First-principles data

1. Cr5Te8 in P-3m1: LAK total magnetic moment per atom 1.11 μ_B/atom [observed: CrTe1.6 (alloy, C2/m): saturation moment per atom = 0.9231 μB (saturation magnetization)]
2. calcite-type VBO3, spins alternating (0001) planes: vdW-DF-C09 total magnetic moment per atom 0.00 μ_B/atom [observed: VBO3 (R-3c): net moment = 0.362 μB/atom (from static magnetisation)]
3. Ni2RuGe in Fm-3m: MS2 (remark: doubtful) total magnetic moment per atom 0.18 μ_B/atom
4. Co4InBi in P-6m2, at 3 GPa: SCAN (remark: doubtful: the run may have ended in a false, metastable or unconverged electronic or spin state) total magnetic moment per atom 0.83 μ_B/atom
5. ordered MnSe0.5Te0.5 in P-6m2, on the lattice of Mn2STe: DFT-PBEsol total magnetic moment per atom 0.00 μ_B/atom
6. TiVO4, 2D sheet, +0.8% biaxial strain in its plane: DFT-PBE total magnetic moment per atom 0.17 μ_B/atom
7. ScMn2Sb2 in P-3m1: DFT (r2SCAN) total magnetic moment per atom 0.00 μ_B/atom
8. Co3Au3Sn2 in P-6m2: PW91 total magnetic moment per atom 0.42 μ_B/atom
9. Mn2FePt3 in Cmmm: LAK total magnetic moment per atom 2.00 μ_B/atom
10. Sr2ZrRuO6 in I4/m, -1.6% biaxial strain in the (100) plane: DFT-PBE total magnetic moment per atom 0.20 μ_B/atom
11. K3MoCl6 in Fm-3m: AM05 total magnetic moment per atom 0.30 μ_B/atom
12. BiVS4 in P-6m2: DFT-PBE total magnetic moment per atom 0.14 μ_B/atom
13. NiAs-type CrTe: DFT-PBEsol total magnetic moment per atom 1.91 μ_B/atom [observed: saturation moment per atom = 1.2 μB (hexagonal pyrrhotite structure, 0 K)]
14. Mn2P in P-62m, spins ferromagnetic: DFT (r2SCAN) total magnetic moment per atom 1.71 μ_B/atom
15. FePdNi2 in R3m, -2% uniaxial strain along [0001]: WC total magnetic moment per atom 1.09 μ_B/atom
16. VWO5 in Pmm2: DFT-PBE total magnetic moment per atom 0.09 μ_B/atom
17. K2Mn4Zn2O7 in P4_2/mnm: DFT (r2SCAN) total magnetic moment per atom 0.00 μ_B/atom
18. CrTi6C4Al in P-6m2, +1% biaxial strain in the (0001) plane, other dimensions held: DFT-PBEsol total magnetic moment per atom 0.19 μ_B/atom
19. ScNiSi3 in Cmmm: DFT-PBE total magnetic moment per atom 0.00 μ_B/atom
20. MnBiSbTe4, 2D sheet: rSCAN total magnetic moment per atom 0.71 μ_B/atom
21. CoZnO2 in P3m1, P3m1 order with 50% unlike pairs: SCAN total magnetic moment per atom 0.75 μ_B/atom
22. CrSe in P63/mmc: HSEsol total magnetic moment per atom 0.00 μ_B/atom
23. K3NaFeCl6 in R-3m: DFT-PBEsol total magnetic moment per atom 0.36 μ_B/atom
24. bcc Fe in Im-3m, started as bcc: DFT-PBE total magnetic moment per atom 2.17 μ_B/atom [observed: saturation moment per atom = 2.2 μB (bcc)]
25. SrFe2ZrO6 in Imm2, +1% biaxial strain in the (001) plane, other dimensions held: DFT-PBEsol total magnetic moment per atom 0.60 μ_B/atom
26. RbBa2V3O10 in P4/mmm: PBE+U total magnetic moment per atom 0.00 μ_B/atom
27. Mn3WSb4 in P2/m: SCAN total magnetic moment per atom 1.17 μ_B/atom
28. FeCo3PtNi3 in P-4m2: vdW-DF-C09 total magnetic moment per atom 1.22 μ_B/atom
29. Sr2HfRuO6 in I4/m, +1% biaxial strain in the (001) plane: DFT (r2SCAN) total magnetic moment per atom 0.20 μ_B/atom
30. Mn in Im-3m: rev-vdW-DF2 total magnetic moment per atom 0.73 μ_B/atom
31. TiCoCu2 in Pmmm, -0.75% uniaxial strain along [100]: WC total magnetic moment per atom 0.10 μ_B/atom
32. Ba3Mn2O6 in R-3c: DFT (r2SCAN) total magnetic moment per atom 0.18 μ_B/atom